Simulation summary

* β-Si3N4 [P63/m], Cd substituting for Si, 1 in 18: HSE computed widest gap near the Fermi level 4.136 eV, computed gap between filled and empty levels 0.661 eV, net spin moment of the cell 2 μB, largest spin moment on one atom 0.522 μB; vs experiment: undoped Si3N4 (amorphous): band gap = 5.0 eV (298 K)
* Zr4SnC2Se [P-6m2, no. 187], (11-20) surface plane, 6.8-Å-thick slab: r²SCAN mean distance to the nearest neighbour 2.374 Å, distance between the film's outermost nuclei 5.982 Å, shortest distance between two atoms 2.176 Å
* RuPt2Al4 [R-3m, no. 166]: r²SCAN+rVV10 (remark: doubtful: it includes the strain energy of another functional's geometry) formation energy -1.0 eV/atom
* Ba4Sr4SiGe3 [P-43m]: GGA-PBEsol volume 39 Å³/atom
* TaSiTe [P4/nmm, no. 129], neutral Si_Te center, supercell of 24 atoms: r²SCAN density of states within about 0.4 eV of the Fermi level 0.414 states/eV per atom
* Co2PdNi2 [I4/mmm]: PBEsol+DMFT largest lasting moment of a d shell in the paramagnet 1.501 μB, largest instantaneous moment of a d shell 1.837 μB, mass enhancement of the quasiparticles 3.838
* MgCu4P2 [P42/mnm, no. 136]: HSEsol density of states within about 0.4 eV of the Fermi level 0.094 states/eV per atom
* MoInO4 [Cmmm, no. 65], (010) surface plane, 6.8-Å-thick slab: PBEsol+DMFT largest lasting moment of a d shell in the paramagnet 0.676 μB, largest instantaneous moment of a d shell 1.668 μB, mass enhancement of the quasiparticles 1.638
* Hf2Ti4In3 [C2/m], (100) surface, 13.8 Å film: r²SCAN+D3(BJ) density of states within about 0.2 eV of the Fermi level 0.857 states/eV per atom
* ZrPtPdIn [F-43m, no. 216], (110) surface plane, 9.3-Å-thick slab: HSE12+SOC computed band gap 0.0 eV
* Fe4Co5Al3 [Imm2]: r²SCAN formation energy -0.3 eV/atom
* La2Zn7Ga [P-4m2], neutral Zn vacancy (site 4 of 5), 30-atom cell: r²SCAN mean outward shift of the defect site's first shell of neighbours -0.105 Å, largest shift of a host atom 0.180 Å
* BaAu3Bi3 [P63/m, no. 176], (0001) surface plane, 4.8-Å-thick slab: HSE work function 2.7 eV
* Sr4As3PF4 [Cm, no. 8]: r²SCAN density 4.637 g/cm³, mean distance to the nearest neighbour 2.446 Å, lattice constant a 8.486 Å, lattice constant b 8.273 Å, lattice constant c 7.275 Å, β of the conventional cell 107.0 °
* UPtAl [P-62m, no. 189]: PBEsol+SOC density of states within about 0.2 eV of the Fermi level 1.625 states/eV per atom, largest spin moment on one atom 1.541 μB, largest orbital moment on one atom, in size 1.875 μB; vs experiment: ordered moment = 1.16 μB (for U, 2 K, polarized neutron diffraction)
* TaPt2, (001) thin film, about 10 Å thick, with nickel in place of the outermost platinum: HSE computed band gap 0.0 eV
* KAg2 [P63/mmc, no. 194], (10-10) surface plane, 5.0-Å-thick slab: LDA (remark: doubtful: it includes the strain energy of another functional's geometry) surface energy 0.6 J/m2
* ordered Hf0.5Ti0.5Si2 [Pmma, no. 51], neutral Va_Si center (site 1 of 4), supercell of 48 atoms: GGA-PBEsol density of states within about 0.4 eV of the Fermi level 0.260 states/eV per atom
* TiNb [P4/nmm, no. 129], (001) surface plane, 6.4-Å-thick slab: r²SCAN surface energy 1.6 J/m2
* Mg2RuGa3 [R-3m, no. 166], neutral Ga_Ru center, supercell of 24 atoms: TPSS density of states within about 0.4 eV of the Fermi level 0.342 states/eV per atom
* AgCdAlTe3 [Cm, no. 8]: optPBE-vdW computed widest gap near the Fermi level 0.448 eV, computed gap between filled and empty levels 0.448 eV
* CrZn4, (110) film, about 13 Å thick ({210} on the underlying cubic axes), with Cu for the outermost Zn: GGA-PBEsol net magnetic moment 0.7 μB/atom
* SC16 GaAs [Pa-3], N substituting for As, 1 in 16: WC (remark: doubtful: it includes the strain energy of another functional's geometry) substitution energy 0.9 eV
* La5FeAg2 [Pbam, no. 55], (100) surface plane, 9.1-Å-thick slab: r²SCAN density of states within about 0.2 eV of the Fermi level 0.963 states/eV per atom